Calculations on CsAgAsCl6 (C2) (-0.5% uniaxial strain along [001]) with PET-OMAD-S (machine-learned potential) yield a cell volume per atom of 32.4 Å³ per atom. With PET-OMAD-S (machine-learned potential), we obtain for TaNi3 (Pm-3n) a cell volume per atom of 12.2 Å³ per atom. Experiment gives TaNi3 (Pmmn) a volume of 12.22 Å³/atom (diffraction). Calculations on orthorhombic NiPtRu2 (Pmmm) with DFT-PBEsol yield a cell volume per atom of 13.1 Å³ per atom. With MACE-MPA-0 (machine-learned potential), we obtain for monoclinic Al4NbTa3 (Pm) a cell volume per atom of 16.4 Å³ per atom. Calculations on RbAu3Si (R3m) with DFT-PBEsol yield a cell volume per atom of 22.7 Å³ per atom. Calculations on trigonal SnGeSi (P-3m1) with r2SCAN+SOC yield a cell volume per atom of 25.6 Å³ per atom. Calculations on Sn3NiN (Cmcm) with DFT-HSE06 yield a cell volume per atom of 17.2 Å³ per atom. Calculations on V4C3 (Cmmm) with DFT-PBEsol yield a cell volume per atom of 9.7 Å³ per atom. With DFT-r2SCAN, we obtain for cubic GeSi5N8 (F-43m) (at a pressure of 2 GPa) a cell volume per atom of 8.5 Å³ per atom. With DFT-PBEsol, we obtain for orthorhombic B3N2P (C222) (at a pressure of 6 GPa) a cell volume per atom of 7.5 Å³ per atom. Calculations on trigonal Mn2SrSb2 (P-3m1) with HISS (remark: not the ground state; doubtful: it relaxed to a cell whose proportions differ from the given one's by over 8%) yield a cell volume per atom of 29.7 Å³ per atom. With DFT-PBEsol, we obtain for monoclinic La6N2Se3S (C2) a cell volume per atom of 23.6 Å³ per atom.